Calculated properties

With SevenNet-0 (machine-learned potential), we obtain for LaNiCdSi (space group Cmmm) a formation energy per atom of -0.51 eV/atom.

Calculations on rock-salt RbBr (space group Fm-3m) with PBE0 yield a calculated band gap of 6.10 eV. In experiments on RbBr (Fm-3m), the band gap is 7.4 eV (rocksalt).

With PBEsol, we obtain for MnFeB2 (space group P21/m) a shortest B–neighbor distance in the first coordination shell of 1.793 Å and a maximum first-shell bond length around boron of 1.796 Å.

With PBE, we obtain for YGaAl2O6 (space group R32) (+3% (0001) biaxial strain) a cell parameter a of 5.322 Å, a lattice parameter c of 27.00 Å, a calculated density of 4.644 g cm⁻³, a mean NN distance of 1.980 Å, a shortest O–neighbor distance in the first coordination shell of 1.917 Å and a maximum first-shell bond length around oxygen of 2.452 Å.

Calculations on InGaSb2 (space group P3m1) (+1% (0001) biaxial strain) with SevenNet-0 (machine-learned potential) (remark: without LO-TO splitting) yield a highest Γ-point phonon frequency of 168 cm-1.

Calculations on KLaHf2O6 (space group Amm2) with HSE06 yield a calculated direct gap Eg,dir of 5.435 eV.

With TPSS, we obtain for beta-quartz SiO2 (pressurized to 2.5 GPa) an atomic volume of 13.7 Å^3/atom. Measurements on SiO2 (P6222) at ambient pressure find a volume of 13.23 Å³/atom (diffraction).

With LAK, we obtain for Co (space group Fm-3m) an elastic stiffness c12 of 155.7 GPa, an elastic stiffness c44 of 156.1 GPa and a largest local spin magnetic moment μ_spin of 1.987 Bohr magnetons. Experiment gives it a C12 of 160 GPa (298 K) and a C44 of 92 GPa (298 K). Experiment gives Co (cubic close-packed (fcc), nanocrystalline, Fm-3m) an ordered moment of 1.8 μB (film, 21.6 nm, for Co, 300 K, SQUID magnetometry).